First-principles data

GW (G0W0@PBE) predicts that KBe$_{2}$BO$_{3}$F$_{2}$ [R32, rhombohedral] (at 5 GPa) has a calculated smallest direct gap of 10.48 eV. Experimentally, KBe2BO3F2 (R32) at ambient pressure has an optical gap of 8.43 eV (UV absorption edge). GGA-PBEsol gives In2GaScP4 [P3m1] a calculated smallest direct gap of 0.878 eV. GGA-PBEsol gives HfTi2O6 [C2] a calculated smallest direct gap of 3.953 eV. HSE predicts that Ga$_{2}$AlN$_{3}$ [P6$_{3}$mc, hexagonal] has a calculated smallest direct gap of 3.590 eV. In experiments on Ga2AlN3 (alloy, P63mc), the band gap is 4.09 eV (film, photoluminescence peak). LDA gives InAl7N8 [Cm] (+0.8% uniaxial strain along [100]) a calculated smallest direct gap of 2.665 eV. GGA-PBEsol predicts that YScInN$_{3}$ [P3m1, trigonal] (-2.4% biaxial strain in the (11-20) plane, other dimensions held) has a calculated smallest direct gap of 1.960 eV. r²SCAN gives RbMg$_{2}$AsSe [I$\bar{4}$m2, tetragonal] (on the lattice of RbCd2AsSe) a calculated smallest direct gap of 1.189 eV. LAK predicts that Mg2ZrTiO6 [I4mm] has a calculated smallest direct gap of 3.660 eV. GW (G0W0@PBE) predicts that rocksalt LiCl [Fm$\bar{3}$m, cubic] (-1.6% uniaxial strain along [001]) has a calculated smallest direct gap of 9.100 eV. Measurements on unstrained LiCl (Fm-3m) find a band gap of 9.4 eV. GW (G0W0@PBE) gives Mg2STe [P3m1] (-2.4% biaxial strain in the (11-20) plane) a calculated smallest direct gap of 2.678 eV. HSE06@PBE predicts that a sheet of O$_{3}$I has a calculated smallest direct gap of 3.424 eV. AM05 gives In$_{4}$P$_{3}$As [Cm, monoclinic] a calculated smallest direct gap of 0.307 eV. HSE06@PBE gives perovskite MgGeO$_{3}$ [Pnma, orthorhombic] (-1.5% uniaxial strain along [001]) a calculated smallest direct gap of 4.786 eV. Experimentally, unstrained MgGeO3 (Pbca) has an optical gap of 5.68 eV (polycrystal, 295 K, diffuse reflectance). WC gives SiO2 [I41/amd] a calculated smallest direct gap of 6.488 eV. Experiment gives SiO2 (P42/mnm) an optical gap of 8.75 eV (single crystal, 290 K, optical absorption threshold). HSE predicts that Ge$_{3}$SiO$_{8}$ [C2/m, monoclinic] has a calculated smallest direct gap of 3.800 eV. GGA-PBEsol predicts that rutile TiO$_{2}$ [P4$_{2}$/mnm, tetragonal] (-3% biaxial strain in the (110) plane) has a calculated smallest direct gap of 1.919 eV. Measurements on unstrained TiO2 (rutile, P42/mnm) find a smallest direct gap of 3.2 eV.